First-principles data

With r2SCAN+D3(BJ), we obtain for tetragonal GaAl2P3 (I-4m2) (remark: doubtful: it includes the strain energy of another functional's geometry) a ΔE vs. C222 order of -0.536 meV/atom. Calculations on orthorhombic Fe3C (Pnma) (under biaxial strain of +1.5% in the (100) plane, other dimensions fixed) with LDA yield a net magnetic moment μ of 1.4 μ_B/atom. In the lab, unstrained Fe3C (cementite, Pnma) shows a saturation moment per atom of 1.2 μB (291 K, average per Fe atom at 18 C). Calculations on tetragonal Hf2ZrTiO8 (P-42m) ((001) biaxial strain, ε = +1.2%) with MACE-MPA-0 (machine-learned potential) yield an E_strain of 4.196 meV/atom and a ⟨σ∥⟩ (tension positive) of 4.990 GPa. Calculations on sphalerite (ZnS) with Stillinger-Weber (force field) yield a mean atomic volume of 20 Å³/atom. When it is measured, the volume is 19.09 Å³/atom (diffraction). With optB88-vdW, we obtain for δ-NbN (external pressure of 5 GPa) (remark: doubtful) a density of electronic states g(E) within roughly 0.2 eV on either side of the Fermi level of 0.459 states/eV per atom. With PET-OMAD-S (machine-learned potential), we obtain for Ti3Pt3Ge2Si (I-4m2) (+1.5% biaxial strain in the (001) plane) a mean atomic volume of 17 Å³/atom. With PBEsol, we obtain for trigonal Sn2Ge5Si (P3m1) ((0001) biaxial strain, ε = -2.4%) an a of 4.042 Å, a unit cell dimension c of 13.78 Å, a density ρ of 5.352 g/cm³, a mean nearest-neighbour (NN) spacing of 2.471 Å, a distance from germanium to the closest atom in its first coordination shell of 2.413 Å and a longest Ge–X distance (X = first-shell neighbor) of 2.641 Å. With PBEsol, we obtain for K2NiF4-type Rb2MgF4 (I4/mmm) an incompressibility of 46 GPa. With HSE06@PBE, we obtain for W4SSe7 (P3m1) (+1% biaxial strain in the (0001) plane) a calculated Eg of 1.1 eV. With rev-vdW-DF2, we obtain for orthorhombic CuGeO2 (Cmc21) a mean atomic volume of 12 Å³/atom. With MACE-MPA-0+D3(BJ) (machine-learned potential), we obtain for monoclinic Hf2TiVO8 (Cm) a min. optical phonon freq. at Γ (imag. as negative) of 73.66 cm^-1. With PBEsol, we obtain for tetragonal Sr2ZrTiO6 (I4/m) (+1.8% shear, axes [100] and [001]) an E_strain of 0.510 meV/atom and a τ of 1.198 GPa. With r2SCAN+SOC, we obtain for orthorhombic Ti2SeS (Imm2) ((100) biaxial strain, ε = -1.5%) an average band velocity magnitude at EF of 2.581 10⁵ m/s. With GFN1-xTB (tight binding), we obtain for β-Ga2O3 (C2/m) (-1% uniaxial deformation along [010]) an E_strain of 0.579 meV/atom and a stress along the uniaxial loading direction (positive for tension) of -1.617 GPa. Calculations on hexagonal LaH2F (P6/mmm) (-2% uniaxial deformation along [11-20]) with PBEsol (remark: without LO-TO splitting) yield a highest optical phonon frequency at Γ of 1160 cm^-1. Calculations on monoclinic W4FeNiB4 (C2/m) ((100) biaxial strain, ε = +1.5%) with PBEsol yield an a of 8.349 Å, a lattice parameter b of 3.213 Å, a unit cell dimension c of 8.518 Å, a density ρ of 14.32 g/cm³, a mean nearest-neighbour (NN) spacing of 2.098 Å and a distance from nickel to the closest atom in its first coordination shell of 2.099 Å. With PBE, we obtain for ScTlS2 (P63/mmc) (-1.2% biaxial strain in the (10-10) plane) a mean atomic volume of 23 Å³/atom. With PBEsol, we obtain for orthorhombic MgInAlO4 (Imma) ((001) biaxial strain, ε = -1.5%) a mean atomic volume of 11 Å³/atom. With PBE, we obtain for hexagonal KSrCO3F (P-6m2) ((11-20) biaxial strain, ε = +2%) a mean atomic volume of 17 Å³/atom. When unstrained KSrCO3F (P-6m2) is measured, the volume is 16.07 Å³/atom (293 K, diffraction). With PBE, we obtain for trigonal Cd6S3Se2Te (P31m) (+1.5% uniaxial deformation along [1-100]) an average transverse strain of -0.519 %. Calculations on GaAlO3 (Cm) (at 20 GPa) with PBE0@PBE yield a calculated Eg (direct) of 6.383 eV. When GaAlO3 (alloy, R-3c) is measured, the band gap is 6.45 eV (film, XPS energy-loss onset). Calculations on antiperovskite Sr3SnO with r²SCAN yield an E_f of -1.7 eV atom⁻¹. With PBE+D3(BJ), we obtain for monoclinic SnPtS2Se2 (C2/m) an E_f of -0.5 eV atom⁻¹. With PBE+D3(BJ), we obtain for trigonal Tl2Al2SSe3 (P3m1) (-0.8% uniaxial deformation along [1-100]) (remark: doubtful) a hole effective mass mh* harmonically averaged over directions of 0.620 m_0. With PBEsol, we obtain for orthorhombic W3Ge2Si4 (Fmm2) (+1.2% uniaxial deformation along [010]) a density of electronic states g(E) within roughly 0.2 eV on either side of the Fermi level of 0.121 states/eV per atom, an E_strain of 2.733 meV/atom and a stress along the uniaxial loading direction (positive for tension) of 5.206 GPa. Calculations on rhombohedral Hg2Be5S6Te (R3m) with PBE+U yield a calculated Eg of 0.0 eV. With HSE06, we obtain for an isolated sheet of MnBi2Te4 a largest local spin magnetic moment μ_spin of 4.478 μB. With PBE, we obtain for monoclinic In8As5Sb3 (Pm) (under biaxial strain of +3% in the (100) plane, other dimensions fixed) an E_strain of 17.13 meV/atom and a ⟨σ∥⟩ (tension positive) of 2.654 GPa. Calculations on Li5SbO5 (C2/m) (+1.5% uniaxial strain along [001]) with PBEsol (remark: without LO-TO splitting) yield a highest optical phonon frequency at Γ of 690 cm^-1. With PET-OMAD-S (machine-learned potential), we obtain for triclinic Zn4SiGe3N8 (P1) (+2.4% uniaxial deformation along [010]) an E_strain of 3.808 meV/atom and a stress along the uniaxial loading direction (positive for tension) of 4.387 GPa. Calculations on ZnFe2HfO6 (R3) (+1.5% shear strain between [0001] and [11-20]) with PBE yield a net magnetic moment μ of 0.0 μ_B/atom. With HSEsol, we obtain for ScInY2O6 (R3) a calculated Eg of 5.4 eV.